revM11 predicts that Y3ScO6 (R3) (-1.6% uniaxial strain along [0001]) has a calculated E_gap of 11.48 eV.
r2SCAN predicts that gamma-Si3N4 (Fd-3m) has an optical absorption threshold at 10 per micron of 6.498 eV, an optical reflectivity at a wavelength of 589 nm of 14.41 %, an index of refraction at 589 nm of 2.224, an extinction coefficient at 589 nm of 0.000, an index of refraction at 193 nm of 2.786 and an extinction coefficient at 193 nm of 0.122. In experiments on Si3N4 (amorphous, noncrystalline), the refractive index is 2.022 (at 619.9 nm).
r2SCAN+rVV10 predicts that C22H12Se4 (#2) (in the C22H12S4 lattice) has a calculated E_gap of 1.50 eV.
OFR2 gives Ru2CuAl6 (C2/c) (-1.5% uniaxial strain along [010]) a calculated E_gap of 0.00 eV.
PBEsol predicts that BaMoSe3 (#194) (remark: doubtful) has a density of states N(E) averaged over approximately EF ± 0.2 eV of 0.429 states/eV per atom.
LDA gives Ba2ZnMoO6 (Fm-3m) a calculated E_gap of 2.18 eV.
r2SCAN+rVV10 predicts that C6H18Cr2N12 (#148) has a me* of 3.85 m0.
GAM predicts that C2F3N (P21/c) (at 1.5 GPa) (remark: doubtful) has a reciprocal of the direction-averaged inverse hole effective mass of 5.791 m0.
LDA gives lead dioxide (#141) (remark: doubtful: it includes the strain energy of another functional's geometry) a heat of formation of -1.07 eV per atom. When PbO2 (P42/mnm) is measured, the formation enthalpy is -274 kJ/mol, or -0.948 eV/atom (298 K, Kubaschewski thermochemical tables).
r2SCAN+D3(BJ) predicts that PF3 (Ama2) (remark: doubtful) has a reciprocal of the direction-averaged inverse hole effective mass of 5.624 m0.
r2SCAN predicts that NaBi2NbSe6 (C2/m) (remark: doubtful: it includes the strain energy of another functional's geometry) has a heat of formation of -0.58 eV per atom.
PBEsol predicts that RuRhNiAg (#35) has a heat of formation of 0.39 eV per atom.